Measurements on VPbO3Cl (Pnma) find a band gap of 2.25 eV (powder, diffuse reflectance). HLE17 gives orthorhombic VPbO3Cl (space group #62) (structure relaxed with r2SCAN+rVV10) a calculated min. direct gap of 2.09 eV.
As measured, RbCu2VS4 (Ama2) has a band gap of 1.45 eV (optical measurement). TASK gives RbCu2VS4 (space group Ama2) (on the r2SCAN structure) a calculated min. direct gap of 1.55 eV.
r²SCANh gives Sr-åkermanite (MgSr2Si2O7) (geometry optimized with r2SCAN) a calculated min. direct gap of 6.40 eV.
In experiments on Zn3P2S8 (P-4n2), the band gap is 3.12 eV (optical). HSE gives Zn3P2S8 (space group P-4n2) (on the r2SCAN structure) a calculated min. direct gap of 3.46 eV.
In experiments on CeOs4P12 (Im-3), the optical gap is 0.3 eV (filled skutterudite, optical). r²SCAN+rVV10 predicts that cubic cerium osmium phosphide CeOs4P12 (space group #204) has a calculated min. direct gap of 0.28 eV.
r²SCAN0 gives marcasite-type RuP2 (space group #58) (geometry optimized with r2SCAN) a calculated min. direct gap of 2.62 eV.
QSGW predicts that tetragonal MoNa3O4Cl (space group #129) (geometry optimized with r2SCAN) has a calculated min. direct gap of 8.82 eV.
B3LYP predicts that monoclinic magnesium gallium sulfide MgGa2S4 (space group #15) has a calculated min. direct gap of 3.30 eV.
r²SCAN0 gives triclinic Ba2B10O17 (space group #2) a calculated min. direct gap of 8.88 eV.
HSEsol gives farringtonite (Mg3P2O8) a calculated min. direct gap of 7.13 eV.
B3LYP gives rhombohedral KBO2 (space group #167) a calculated min. direct gap of 6.01 eV.
B3LYP predicts that PdSe (space group P42/mbc) has a calculated min. direct gap of 1.25 eV.